Calculated properties

When the (110) tetragonal ZnBr<sub>2</sub> surface in I-42d (thickness t = 6.1 Å) is calculated with HSE12, the theoretical band gap is 5.05 eV.

When SnSe2 in C2/m is calculated with rev-vdW-DF2, the theoretical band gap is 0.30 eV. Measurements on SnSe2 (P-3m1) find a band gap of 1.23 eV (piezoreflectance and absorption).

When Co2RhPd12 in C2/m is calculated with hybrid DFT (HSE06), the theoretical band gap is 0.00 eV.

When the (100) monoclinic VPd<sub>2</sub>NiGe<sub>2</sub> surface in P2<sub>1</sub>/m (thickness t = 6.2 Å) is calculated with hybrid DFT (HSE06), the theoretical band gap is 0.00 eV.

We ran hybrid DFT (HSE06) on Y3AgZn2 in P4/mmm and found that its theoretical band gap is 0.00 eV.

We ran hybrid DFT (HSE06) on the (010) orthorhombic TiV<sub>2</sub>C<sub>2</sub> surface in Immm (thickness t = 8.0 Å) and found that its theoretical band gap is 0.00 eV.

When the (100) surface of LuCuAs2 in P4/nmm (5.7 Å film) is calculated with r2SCAN+SOC, the theoretical band gap is 0.00 eV.

When SrCoTeO5 in C2/c is calculated with DFT (PBEsol), the theoretical band gap is 0.00 eV.

When the (111) surface of Cu3Zn in Pm-3m (4.2 Å film) is calculated with DFT-LDA, the theoretical band gap is 0.00 eV.

We ran r2SCAN+D3(BJ) on Cs3Ag3P2 in R-3m and found that its theoretical band gap is 1.76 eV.

When the (100) orthorhombic KBa<sub>2</sub>BiO<sub>5</sub> surface in Immm (thickness t = 8.6 Å) is calculated with HISS+SOC, the theoretical band gap is 3.45 eV.

We ran DFT (PBEsol) on the (001) orthorhombic SrLaSi<sub>3</sub> surface in Cmcm (thickness t = 14.1 Å) and found that its theoretical band gap is 0.00 eV.

When trigonal Sr<sub>3</sub>As<sub>2</sub> in P-3m1 is calculated with hybrid DFT (HSE06), the theoretical band gap is 1.13 eV.

When the (11-20) hexagonal V<sub>4</sub>AuC<sub>2</sub>S surface in P-6m2 (thickness t = 7.5 Å) is calculated with hybrid DFT (HSE06), the theoretical band gap is 0.00 eV.

We ran HISS+SOC on the (001) tetragonal ScAgTe<sub>2</sub> surface in P-42<sub>1</sub>m (thickness t = 18.2 Å) and found that its theoretical band gap is 1.45 eV.

We ran DFT-LDA on monoclinic Zr<sub>3</sub>Zn<sub>4</sub>In<sub>2</sub> in C2/m and found that its theoretical band gap is 0.00 eV.